crystal	space group	case	measured	theory	remark	calculated band gap [eV]
NiS	Fm3̄m	(110) surface plane, slab thickness = 13.2 Å	bulk NiS (hexagonal NiAs-type, low-temperature phase, P63/mmc): band gap = 0.15 eV (single crystal, optical reflectivity)	DFT-PBE	-	0.00
thenardite (Na2SO4)	Fddd	(001) surface, 15.4 Å film	-	HSE06@PBE	-	6.66
As2SSeBr2	P21/m	-	-	r2SCAN+D3(BJ)-ATM	-	1.41
MgCd₂C₃N₆	C2/m	(010) surface plane, slab thickness = 5.2 Å	-	HSE06@PBE	-	3.42
Al₂O₃	Pnnm	(010) surface plane, slab thickness = 9.7 Å	bulk Al2O3 (phase not stated): band gap = 8.7 eV (approximate value)	HSE06@PBE	-	4.91
PtSe₂	Pa3̄	-	PtSe2 (1T, P-3m1): band gap = 0.62 eV (film, bilayer, scanning tunneling spectroscopy)	DFT-r2SCAN	-	0.00
Cd₄S₃Se	P3m1	(112̄0) surface plane, slab thickness = 10.6 Å	-	DFT-PBE	-	1.55
ferroelectric orthorhombic ZrO₂	-	(100) surface plane, slab thickness = 5.3 Å	bulk ZrO2 (phase not stated): band gap = 5.8 eV	DFT-r2SCAN	doubtful: the cells may differ in a second way, such as a distortion that only some of them made, so their differences needn't come from the stated change	4.20
V	Im3̄m	-	band gap = 0 eV (a metal, no gap)	vdW-DF-C09	-	0.00
CuAgBr₂	P4̄m2	-	-	PW91	-	0.39
BN	-	sheet	-	MS2	-	4.92
SrCaRu₂O₆	I4̄2m	-	-	DFT-PBEsol	-	0.00